Computed values

Task: estimate the HSE06 hybrid DFT result for a (112̄0) slab of ordered AlP₀.₅Sb₀.₅ (space group R3m) (8.2 Å film).
Answer: calculated band gap 1.49 eV

Experimentally, PtGe (Pnma) has a formation enthalpy of -90.79 kJ/mol (direct synthesis calorimetry).
Q: What does r²SCAN+rVV10 give for MnP-type PtGe (space group Pnma) (remark: doubtful: it includes the strain energy of another functional's geometry)?
A: The formation energy per atom is -0.48 eV per atom.

Task: estimate the r2SCAN meta-GGA result for the Hf_Y defect in yttrium germanide (YGe₃) (space group C2/c) (1 in 8).
Answer: lattice parameter a 3.990 angstrom, cell parameter along the b axis 20.86 angstrom, c-axis length 3.897 angstrom, doped-site bond distance d_avg, averaged over the 10 nearest neighbours 2.952 angstrom and volume change per atom -1.950 %

Q: What does PBE+D3(BJ) give for iron sulfide (FeS) (space group P4/nmm)?
A: The electronic DOS in a window of about ±0.2 eV centered on the Fermi energy is 0.538 states/eV per atom and the average band velocity magnitude at EF is 3.060 10⁵ m/s.

Q: What does HSE06@PBE give for a (001) slab of orthorhombic InS (3.9 Å film)?
A: The ionisation energy is 5.93 eV.

Task: estimate the DFT (PBEsol) result for Pb₃SSe₂ (space group Immm).
Answer: formation energy per atom -0.54 eV per atom

Task: estimate the r2SCAN meta-GGA result for a (110) slab of Li₃Cl₂I (space group I4/mmm) (5.5 Å film) (remark: doubtful).
Answer: nearest-neighbor distance averaged over all atoms 2.499 angstrom and smallest interatomic separation 2.353 angstrom

Q: What does DFT (PBE) give for the Zr_Ti defect in baddeleyite-type TiO₂ (space group P2₁/c) (1 in 8) (remark: doubtful: it includes the strain energy of another functional's geometry)?
A: The ΔE_sub is -1.25 eV.